DFT results

CdHg2Zn2S5 in R3m / MACE-MPA-0+D3(BJ) (machine-learned potential) / bulk modulus 63 GPa
monoclinic ZnWO<sub>4</sub> / DFT-r2SCAN (remark: doubtful) / harmonic mean of the directional hole effective masses 1.614 mₑ
CsCrSO<sub>6</sub> in P312, #149 / DFT-PBEsol (remark: doubtful: the gap is so narrow that the bands may be inverted) / effective mass of electrons 2.14 mₑ
Fe<sub>3</sub>Pt<sub>12</sub>Al in P4/mmm, #123, (001)-plane biaxial strain: +0.75% / DFT-HSE06 (remark: doubtful) / average volume per atom 14.8 Å³ per atom
Ni5LiP in P4/mmm / DFT (LDA) / magnetic moment per atom 0.00 Bohr magnetons per atom
NiPt<sub>3</sub>Si<sub>8</sub> in Pm-3m, #221, (110)-plane biaxial strain: +2.4% / LAK / density of states within about 0.4 eV of the Fermi energy 0.266 states/eV per atom / average in-plane normal stress (+ tensile, − compressive) 4.419 GPa
ZrCoSi in Pnma, #62, (010)-plane biaxial strain: +2.4% / r2SCAN+rVV10 / average volume per atom 14.9 Å³ per atom
TaCu<sub>5</sub>Al<sub>4</sub> in P4/mmm, #123 / rMGGAC / density of states within about 0.2 eV of the Fermi energy 0.223 states/eV per atom
NaLiZnS<sub>2</sub> in Cm, #8, using the NaLiMnS<sub>2</sub> cell parameters / GW (G₀W₀@HSE06) / calculated energy gap 3.82 eV [experiment: unstrained NaLiZnS2 (alloy, P-3m1): band gap = 3.41 eV (UV-Vis transmission)]
CaYPt2Ga in Imm2 / DFT-r2SCAN / average volume per atom 20.8 Å³ per atom
LiGaS<sub>2</sub> in Amm2, #38 / SOGGA / effective mass of electrons 0.23 mₑ
CrFe<sub>3</sub>Te<sub>4</sub> in P-43m, #215, (001)-plane biaxial strain: -2% / DFT-r2SCAN (remark: doubtful) / average volume per atom 24.8 Å³ per atom
V<sub>2</sub>CoNiSi<sub>2</sub> in P-4m2, #115, (001)-plane biaxial strain: +0.5% / optB88-vdW (remark: doubtful) / spin polarisation in the vicinity of the Fermi level 39.78 %
PtSi4 in Ccce / rev-vdW-DF2 (remark: doubtful: it includes the strain energy of another functional's geometry) / formation energy per atom -0.15 eV atom⁻¹
Ag<sub>2</sub>HfSO<sub>6</sub> in Fm-3m, #225, at 5 GPa / DFT-HSE06 / effective mass of electrons 0.35 mₑ
ZnAl<sub>2</sub>SnN<sub>4</sub> in Pm, #6 / DFT-PBEsol / average volume per atom 11.9 Å³ per atom